First-principles data

compound, space group, case, experiment, method, remark, result
Ba4MnCuSi6, "Fmm2, No. 42", -, -, SevenNet-0 (machine-learned potential), not the ground state, formation energy -0.39 eV/atom
Ba4SSe3, "R-3m, No. 166", -, -, PET-MAD-S 1.6 (machine-learned potential), -, volume 35.6 Å³/atom
BaAg2SiTe3Se, "Cmm2, No. 35", -, -, mBJ, -, mean electron effective mass 0.38 m_e
TiTa3B4, Pmm2, -2.4% uniaxial strain along [001], -, r²SCAN, -, longest distance from Ta to its first shell of neighbours 2.518 Å; mean transverse strain 0.453 %
Br, C2/m, at 2 GPa, "Br (Cmce) at ambient pressure: volume = 33.99 Å³/atom (250 K, diffraction)", PET-OMat-S+D3(BJ) (machine-learned potential), -, volume 28.9 Å³/atom
LaCoSn6, "P4/mmm, No. 123", P = 0.5 GPa, -, r²SCAN, -, lattice constant a 4.449 Å; lattice constant c 10.54 Å; density 7.240 g/cm³; mean distance to the nearest neighbour 2.869 Å; shortest distance from Sn to its first shell of neighbours 2.702 Å; longest distance from Sn to its first shell of neighbours 3.481 Å
Ge2H2Cl4, P21/c, -, -, TASK, -, calculated smallest direct gap 5.354 eV
MoNi7, "P-6m2, No. 187", (0001) in-plane biaxial strain of +1%, -, WC, -, density of states within about 0.2 eV of the Fermi level 1.187 states/eV per atom
BaCaRuGaO6, "F-43m, No. 216", -, -, SCAN, not the ground state, calculated band gap 0.82 eV
VMn2Si, "P4/mmm, No. 123", "+3% equibiaxial strain in (001), other strain components zero", -, GGA-PBEsol, -, net magnetic moment 0.23 μB/atom
Cs2SeI6, "Fm-3m, No. 225", -, -, optB88-vdW, -, lowest optical phonon at the zone centre (negative if imaginary) 18.71 cm⁻¹
Nb6WFe, "Amm2, No. 38", -, -, PET-OMat-S (machine-learned potential), -, formation energy 0.02 eV/atom
Sn3GeSi2, "I-4m2, No. 119", -, -, HSEsol, -, calculated band gap 0.80 eV
MnFePt2Ni2, "P2, No. 3", -, -, PET-OMat-S (machine-learned potential), doubtful, bulk modulus 87 GPa
Cd3ZnS2Te2, "R3m, No. 160", (0001) in-plane biaxial strain of +0.5%, -, HISS+SOC, -, calculated band gap 0.99 eV
NaNbSe2, "P-6m2, No. 187", -, -, r²SCAN, -, formation energy -1.18 eV/atom
WNi7, "I4/mmm, No. 139", -, -, r²SCAN, -, volume 11.1 Å³/atom
Ti6CoAg, I4/mmm, -, -, HSE, -, lowest optical phonon at the zone centre (negative if imaginary) 115.5 cm⁻¹
Cu2InGaSe4, "I-4, No. 82", -, -, HSE, -, calculated band gap 2.31 eV
C12H8O2S, "C2/c, No. 15", P = 1.5 GPa, "C12H8O2S (C2/c): a = 10.043, b = 13.844, c = 7.024 Å (single crystal, 173 K, single-crystal X-ray diffraction, on the paper's own axes)", HSE06+D3, -, lattice constant a 9.704 Å; lattice constant b 13.51 Å; lattice constant c 6.670 Å; density 1.643 g/cm³; mean distance to the nearest neighbour 1.179 Å; shortest distance from O to its first shell of neighbours 1.434 Å
CaCdMn8As4, "P2/m, No. 10", -, -, GGA-PBEsol, "doubtful: the cells may be in different spin or electronic states, so their differences needn't come from the stated change", density of states within about 0.4 eV of the Fermi level 0.793 states/eV per atom; spin polarisation near the Fermi level 18.89 %; largest spin moment on one atom 2.328 μB
ZnSn2Se3, "I4/mmm, No. 139", at the lattice parameters of CdSn2Se3, -, LDA, -, calculated band gap 0.00 eV
InAl2P2Sb, "Cm, No. 8", -, -, vdW-DF-cx, doubtful, hole mass (harmonic mean over directions) 0.217 m_e
Ca4Al2Ge2AsP, Pm, on the lattice of Sr4Al2Ge2AsP, -, GGA-PBEsol, -, calculated band gap 0.26 eV
TeSbCl, P3m1, -, -, r²SCAN+D3(BJ), -, volume 31.1 Å³/atom
Cu4CdHgCl8, "Amm2, No. 38", -, -, r²SCAN, -, mean electron effective mass 0.31 m_e
Mo4AlRuN2, "P-6m2, No. 187", "uniaxial ε_[11-20] = -1.5%, ε⊥ = 0", -, r²SCAN, -, mean distance to the nearest neighbour 2.294 Å; shortest distance from N to its first shell of neighbours 2.130 Å; longest distance from N to its first shell of neighbours 2.187 Å
Li4Sr4As3P, "Pm, No. 6", -, -, PBEsol+D3(BJ), -, hole mass (harmonic mean over directions) 0.294 m_e
Hf2CAs, "P6_3/mmc, No. 194", (0001) in-plane biaxial strain of +1%, -, SCAN, -, density of states within about 0.2 eV of the Fermi level 0.426 states/eV per atom
Sc3CoGa3Ge2, "P-62m, No. 189", uniaxially strained by +0.75% along [1-100], -, HSE12s, -, calculated band gap 0.00 eV
trirutile Cr2TeO6, -, antiferromagnetic order between adjacent (100) planes, -, r²SCAN0, -, calculated band gap 4.31 eV
CoNiCu5, Cm, -, -, HSE, -, density of states within about 0.2 eV of the Fermi level 0.317 states/eV per atom; spin polarisation near the Fermi level -10.05 %; largest spin moment on one atom 2.167 μB